Simulation summary

We ran PET-OMat-S (machine-learned potential) on the (0001) surface of Ni2ZnAl2 (space group P-3m1) (4.9 Å film) and found that its surface energy is 1.54 J m⁻².
When a neutral indium-on-yttrium antisite in Y3In3ZrTe8 (space group R-3m) (30-atom supercell, referenced to the pure elements) is calculated with HSE06 (remark: doubtful: it includes the strain energy of another functional's geometry), the energy of formation is 3.63 eV.
We ran MS1 on Cs4CuBr3 (space group Cmmm) and found that its ΔH_f is -1.33 eV atom⁻¹.
We ran LDA on L12 PdCu3 and found that its average DOS within approximately ±0.4 eV of the Fermi level is 0.391 states/eV per atom.
We ran HISS+SOC on YMoN3(001) surface (space group C2/c) (11.5 Å thick film) (remark: doubtful: it includes the strain energy of another functional's geometry) and found that its surface energy is 1.64 J m⁻².
When Mg3Sc4Rh (space group P4/mmm) is calculated with PBEsol, the elastic-constant Debye temperature T_D is 303.0 K.
We ran r2SCAN on a neutral zirconium-on-tin antisite in Ba2ZrSnO6 (space group Fm-3m) (40-atom simulation cell) and found that its calculated maximum gap around the Fermi energy is 4.446 eV and its calculated energy of the lowest unoccupied state relative to the highest occupied state is 4.446 eV. Measurements on undoped BaZr0.5Sn0.5O3 (alloy, Pm-3m) find a band gap of 4.2 eV (UV-vis diffuse reflectance at room temperature).
We ran WC on RbGeSbBr6 (space group P312) and found that its calculated maximum gap around the Fermi energy is 2.581 eV and its calculated energy of the lowest unoccupied state relative to the highest occupied state is 2.581 eV.
When scandium on the tantalum site in Ta3W2Mo3 (space group R-3m) (1 out of 12) is calculated with vdW-DF (remark: doubtful: it includes the strain energy of another functional's geometry), the ΔE_sub is 1.05 eV.
We ran r2SCAN on a neutral Ta-on-W antisite (8-fold site) in TaW2Mo (space group P4mm) (32-atom cell, from the pure elements) and found that its energy of formation is -0.24 eV.
When Li8TeSe3O16 (space group P2) is calculated with PBEsol, the mean clamped-ion dielectric constant is 3.597 and the direction-averaged n(0) is 1.897.
When CaIn2Ir4Ge4 (space group I-42m) is calculated with r2SCAN+D3(BJ), the volume per atom is 18.7 Å3/atom.
When the (010) surface of RaAg2SnS4 (space group I222) (10.8 Å film) is calculated with r2SCAN, the IP is 5.55 eV.
We ran PBEsol on a neutral hafnium vacancy in HfVCo4 (space group F-43m) (24-atom supercell, referenced to the pure elements) and found that its energy of formation is 3.45 eV.
When a slab cut parallel to the (110) plane of SnAu (ca. 15 Å thick, outermost tin exchanged for bismuth) is calculated with LDA, the WF is 4.32 eV.
We ran LDA on V3W (space group Cmcm) and found that its average DOS within approximately ±0.2 eV of the Fermi level is 1.314 states/eV per atom.
When ordered Cu2HgSiS2Te0.5Se1.5 (space group P1) is calculated with r2SCAN (remark: doubtful: the gap is so narrow that the bands may be inverted), the hole conductivity effective mass (directional harmonic mean) is 0.379 m_e.
We ran rMS-RPBEl on Sb substituting for Ru in CsCl-type RuSi (space group Pm-3m) (1 in 16) and found that its average DOS within approximately ±0.4 eV of the Fermi level is 0.264 states/eV per atom.
When Sn3Ge4Se2Te5 (space group Cm) is calculated with r2SCAN, the unit-cell edge length a is 7.863 Å, the cell length b is 4.243 Å, the c lattice constant is 24.51 Å and the lattice angle β of the conventional cell is 98.37 °.
When Rb2AgNbS4(010) surface (space group Fddd) (10.1 Å thick film) is calculated with HISS+SOC, the calculated band gap E_g is 2.70 eV.
We ran r2SCAN+rVV10 on Co8Al(110) surface (space group I4/mmm) (10.5 Å thick film) and found that its average DOS within approximately ±0.2 eV of the Fermi level is 0.632 states/eV per atom, its spin polarisation of the electronic states near the Fermi level is -49.14 % and its largest on-site spin moment is 1.942 Bohr magnetons.
When fluorine on the oxygen site (3-fold site) in monoclinic GdNbO4 (1 out of 16) is calculated with SevenNet-l3i5 (machine-learned potential), the ΔE_sub is 0.15 eV.
We ran PBEsol on SrPd2Ga (space group P63/mmc) and found that its bulk modulus B_0 is 61 GPa.
We ran r2SCAN on NbVMoSi (space group Ama2) and found that its bulk modulus B_0 is 219 GPa.